First-principles data

* Ca3BAsO3 (P6_3/mmc): GGA-PBE cell length a 5.114 angstrom, length of lattice vector c 12.18 angstrom
* MnS (Fm-3m): GGA-PBEsol (remark: not the ground state) cell length a 4.950 angstrom, crystal density 4.764 g cm⁻³, ⟨dNN⟩ 2.475 angstrom, smallest interatomic separation 2.475 angstrom [expt.: a = 5.22 Å (α, cF8); MnS (alabandite, Fm-3m): density 4.05 g/cm³ (given as specific gravity, natural mineral)]
* TiWC2 (R-3m): r2SCAN+rVV10 theoretical band gap Eg 0.00 eV
* NbN, (10-10)-oriented slab, about 8 Å thick: r2SCAN+SOC N(E) within ~0.2 eV of EF 0.410 states/eV per atom
* Ge3Si2C (Imm2), (100) surface, 7.2 Å film: PBE+D3 surface energy σ 1.03 J m⁻²
* ZnWO4 (C2/c), freestanding sheet, 1 layer: PBE+D3(BJ) VBM depth below vacuum 7.62 eV
* PdTe2 (P-3m1), (10-10) surface, 7.0 Å film: optB88-vdW WF 4.83 eV
* LiAsF6 (R-3): r2SCAN meta-GGA theoretical widest gap in the density of states around EF 6.546 eV, theoretical HOMO-LUMO gap 6.546 eV
* Co3NiFe8 (Pm-3m), neutral Fe_Co, 24-atom cell: r2SCAN meta-GGA N(E) within ~0.4 eV of EF 0.585 states/eV per atom, spin polarization near the Fermi level -49.39 %, cell spin magnetic moment 57.99 μB, highest spin magnetic moment among all atomic sites 2.986 μB
* IrCoCuAl3 (P4mm): GGA-PBEsol N(E) within ~0.4 eV of EF 0.296 states/eV per atom, spin polarization near the Fermi level 1.41 %, highest spin magnetic moment among all atomic sites 0.389 μB
* CoNi2Si6 (Immm), (001) surface, 5.7 Å film: GGA-PBEsol ⟨dNN⟩ 2.305 angstrom, separation of the film's two opposite outermost atomic planes 3.823 angstrom, smallest interatomic separation 2.300 angstrom
* HfTiO4 (I-4m2): HSEsol theoretical minimum direct band gap 4.006 eV
* VWSi (P-62m): r2SCAN meta-GGA crystal density 10.36 g cm⁻³, ⟨dNN⟩ 2.501 angstrom, cell length a 6.812 angstrom, length of lattice vector c 3.146 angstrom, average bond length from V to its 11 closest atoms 2.742 angstrom
* TiVMo2S8 (P-1): vdW-DF net spin moment 0.10 μB per atom
* orthorhombic MgSiN2, (010) surface, 9.7 Å film: LAK theoretical minimum direct band gap 3.611 eV [expt.: MgSiN2 (Pna21): smallest direct gap 6.35 eV (film, optical transmittance)]
* HfZrN2 (P4/mmm), (110) surface, 4.6 Å film: GGA-PBE ⟨dNN⟩ 2.218 angstrom, separation of the film's two opposite outermost atomic planes 2.381 angstrom, smallest interatomic separation 2.177 angstrom